DFT results

SrZnSi [P-6m2] / HISS / calculated band gap 0.00 eV
Ni2Au3CuSn6 [P-31m], +1% biaxial strain in the (0001) plane / DFT-PBEsol / volume 19.7 Å³/atom
CsKIn2F6 [R3], (10-10) biaxial strain, ε = +1.6% / CHGNet 0.3.0+D3(BJ) (machine-learned potential) / volume 19.9 Å³/atom
MoRuSi [P-6m2], with the lattice vectors of MoRuGe / DFT-r2SCAN / mean distance to the nearest neighbour 2.566 Å / mean distance from the Si site to its 3 nearest neighbours 2.442 Å
BN [Fmm2], sheared by +3% between the [100] and [010] axes / N12-SX / calculated band gap 4.75 eV; vs lab value: unstrained BN (phase not stated): band gap 6.4 eV (300 K, indirect)
Pt4Cu3 [R3] / DFT-PBEsol / volume 13.6 Å³/atom
HfZr [P-6m2] / DFT (LDA) / lowest optical phonon at the zone centre (negative if imaginary) 73.57 cm⁻¹
Pd6SbTe2 [I4mm] / r2SCAN-L / density of states within about 0.2 eV of the Fermi level 0.535 states/eV per atom
B2 VRu [Pm-3m], P = 16 GPa / DFT-PBEsol / volume 12.4 Å³/atom; vs lab value: VRu (Pm-3m) at ambient pressure: volume 13.37 Å³/atom (diffraction)
L12 Ni3In, sheared by +3% between the [001] and [110] axes / PET-OMat-S (machine-learned potential) / energy relative to the unstrained cell 3.386 meV/atom / shear stress 2.748 GPa
Pt2Zn4AlSi [P-6m2] / DFT-PBEsol / energy of formation -0.44 eV/atom
KAlTe2 [P42/m] / AM05 (remark: doubtful: it includes the strain energy of another functional's geometry) / energy relative to the C2/c structure 51.34 meV/atom
half-Heusler LiInSn / DFT-r2SCAN / Poisson's ratio (Hill average) 0.223 / longitudinal speed of sound in a polycrystal 3.827 km/s / transverse speed of sound in a polycrystal 2.285 km/s / elastic Debye temperature 256.6 K
V2SnO6 [P-31m], AFM, alternating (0001) planes / LAK (remark: doubtful: it includes the strain energy of another functional's geometry) / energy relative to the ferromagnetic start 6.39 meV per V atom
Na3PSe4 [Pmn21] / optB88-vdW / hole mass (harmonic mean over directions) 1.894 m_e
CaAg2SnSe4 [I-42m], with the lattice vectors of CaAg2SnS4 / mBJ / hole mass (harmonic mean over directions) 0.583 m_e